First-principles data

We ran SevenNet-0+D3(BJ) (machine-learned potential) on cation-ordered rock salt Li3NbO4 and found that its ΔH_f is -2.47 eV/atom.
When a film, in (111) orientation, of IrRh3 (≈11 Å thick, Ir → Pt substitution at the outermost Ir sites) is calculated with hybrid DFT (HSE06), the computed energy band gap is 0.00 eV.
When SrSi2-type BaSi2 is calculated with hybrid DFT (HSE06), the computed min. direct gap is 0.367 eV. Experiment gives BaSi2 (Pnma) a smallest direct gap of 1.39 eV (film, 500 nm, 295 K, direct absorption edge from photocurrent spectrum).
We ran MACE-MPA-0 (machine-learned potential) on CrPd5Ru3 [Imm2] and found that its transverse elastic wave velocity in the polycrystal is 2.686 km s⁻¹ and its Debye temperature from elastic wave velocities is 366.2 K.
When Zr2CoNi3Ge3 [Amm2] is calculated with hybrid DFT (HSE06), the DOS within ~0.4 eV of E_F is 0.426 states/eV per atom.
When KCd2F5 (1 0 0) [Immm] (5.2 Å thick film) is calculated with HISS, the EA is 3.02 eV.
When dittmarite-type KH2NiPO5 (1 0 0) (5.5 Å thick film) is calculated with PBEsol+DMFT, the maximum dynamically screened moment of a d shell in the paramagnetic state is 1.880 Bohr magnetons and the highest instantaneous on-site magnetic moment of the d electrons is 1.912 Bohr magnetons.
When a neutral Pd vacancy in Pd2Se3 [R-3c] (30-atom cell) is calculated with rev-vdW-DF2, the DOS within ~0.4 eV of E_F is 0.518 states/eV per atom.
When the neutral Co(Sc) defect in Sc2CoAl3 [P63/mmc] (36-atom supercell) is calculated with DFT-PBEsol, the DOS within ~0.4 eV of E_F is 0.731 states/eV per atom, the spin polarisation of the electronic states near the Fermi level is -0.99 % and the max. atomic spin moment m_s is 1.091 Bohr magnetons.
We ran HISS on MgTaRuIr [F-43m] and found that its computed min. direct gap is 0.826 eV.
When Mg8Bi (1 1 0) [I4/mmm] (13.7 Å thick film) is calculated with DFT (r2SCAN), the vacuum work function is 3.79 eV.
When YZrCo2 (1 1 0) [P4/mmm] (4.5 Å thick film) is calculated with DFT (LDA), the max. atomic spin moment m_s is 0.000 Bohr magnetons.
When a film, in (100) orientation, of BaZn2Sb2 (thickness ≈ 13 Å, indices referred to the ordered cell, Hg substituted for the outermost Zn) is calculated with SOGGA, the vacuum work function is 4.08 eV.
When the Nb(Ga) defect in wurtzite GaP [P63mc] (1 of 18 replaced) is calculated with evGW@r²SCAN, the computed width of the largest electronic gap close to E_F is 0.851 eV and the computed ε(lowest unoccupied) − ε(highest occupied) is 0.851 eV. In experiments on GaP (wurtzite, P63mc), the band gap is 2.13 eV (nanostructure, 4 K).
We ran DFT (r2SCAN) on an ultrathin sheet of HfTaS3Se (remark: doubtful) and found that its vacuum work function is 5.15 eV.
We ran HISS on Rb2AgBiCl6 (1 0 0) [I4/m] (7.3 Å thick film) and found that its EA is 3.16 eV.